Task: estimate the GGA-PBEsol result for InSc5N6 in C2/m.
Answer: computed band gap 0.5 eV

Q: What does WC give for a (11-20)-oriented 3R-calcium disilicide surface (thickness t = 5.7 Å)?
A: The computed band gap is 0.0 eV.
Experiment gives bulk CaSi2 (3-layer polytype, R-3m) a band gap of 0 eV (metallic, no gap).

Task: estimate the HSE03 result for a (001)-oriented MoW2Si6 surface in C222 (thickness t = 13.2 Å).
Answer: computed band gap 0.0 eV

Q: What does HSE give for the (11-20) surface of MgZnO2 in R3m (9.7 Å film)?
A: The computed band gap is 3.5 eV.
Experiment gives Mg0.5Zn0.5O (alloy) a band gap of 4.5 eV (film, metastable solid solution).

Task: estimate the r²SCAN result for a freestanding sheet of Pt3Se2S4.
Answer: computed band gap 1.8 eV

Task: estimate the LDA (VWN) result for a (10-10)-oriented AuPt surface in R-3m (thickness t = 6.6 Å).
Answer: computed band gap 0.0 eV
Experimentally, bulk Au0.5Pt0.5 (alloy) has a band gap of 0 eV (metallic, no gap).

Q: What does r²SCAN give for stannic oxide in P3121?
A: The computed band gap is 2.4 eV.
Experimentally, SnO2 (rutile, P42/mnm) has a band gap of 3.8 eV (powder, UV-vis-NIR diffuse reflectance).

Q: What does r²SCAN give for a (100)-oriented TlAuSe2 surface in I-4m2 (thickness t = 3.7 Å)?
A: The computed band gap is 0.0 eV.

Q: What does GGA-PBEsol give for NbW2Mo3 in C2/m?
A: The computed band gap is 0.0 eV.

Q: What does GGA-PBE give for TiMo2ReS8 in Pmm2?
A: The computed band gap is 0.0 eV.

Q: What does DFT-LDA give for a (001)-oriented SnGe2O6 surface in C2/c (thickness t = 10.6 Å)?
A: The computed band gap is 1.2 eV.

Q: What does GGA-PBE give for InSb7 in Im-3m?
A: The computed band gap is 0.0 eV.

Q: What does HSE06@PBE give for 2H-WTe2 in P63/mmc?
A: The computed band gap is 1.2 eV.
When WTe2 (1T') is measured, the band gap is 0.06 eV (monolayer, film, epitaxial, approximate, spin-orbit gap, STS and ARPES).

Task: estimate the DFT-LDA result for a (11-20) thin film of titanium(II) sulfide (thickness ~8 Å, O replacing the outermost S atoms).
Answer: computed band gap 0.0 eV

Task: estimate the GGA-PBEsol result for the (010) surface of In3GaN4 in Cm (3.4 Å film).
Answer: computed band gap 1.2 eV

Q: What does GGA-PBE give for Ga3AlO6 in R3?
A: The computed band gap is 3.0 eV.
Experimentally, Al0.5Ga1.5O3 (alloy, monoclinic beta, C2/m) has a band gap of 5.15 eV (film, XPS energy loss onset).